DFT results

We ran r2SCAN on monoclinic ordered NiSn$_{0.25}$Si$_{0.75}$ in Pm and found that its calculated band gap E$_{g}$ is 0.00 eV.

When hexagonal AlBeIr in P-62m is calculated with PBE, the calculated band gap E$_{g}$ is 0.00 eV.

When FeScTiS4 in Imma is calculated with r2SCAN, the calculated band gap E$_{g}$ is 0.00 eV.

We ran HSE06 on orthorhombic TlCsO$_{2}$ in Pbca and found that its calculated band gap E$_{g}$ is 2.00 eV.

When Zr2SiP6 in P-62m (no spin) is calculated with r2SCAN, the calculated band gap E$_{g}$ is 0.00 eV.

We ran r2SCAN on monoclinic FeZnAg$_{2}$O$_{4}$ in P2/m and found that its calculated band gap E$_{g}$ is 0.00 eV.

We ran r2SCAN on orthorhombic LiBO$_{2}$ in Pna2$_{1}$ and found that its calculated band gap E$_{g}$ is 8.82 eV. In experiments on LiBO2 (P21/c), the optical gap is 7.56 eV (vacuum-UV transmission cutoff).

When cubic MgCsF$_{3}$ in Pm-3m is calculated with PBE0, the calculated band gap E$_{g}$ is 9.77 eV.

We ran r2SCAN+U on rhombohedral PdCoK$_{2}$F$_{6}$ in R-3 and found that its calculated band gap E$_{g}$ is 1.67 eV.

When defect stannite In$_{2}$CdTe$_{4}$ is calculated with HSEsol, the calculated band gap E$_{g}$ is 1.32 eV. Experiment gives In2CdTe4 (I-4) a band gap of 1.27 eV (optical absorption).

We ran HSE06 on Hg4SeS3 in Pm and found that its calculated band gap E$_{g}$ is 2.07 eV.

We ran HSE06 on PbAs2O6 in P-31m and found that its calculated band gap E$_{g}$ is 3.84 eV.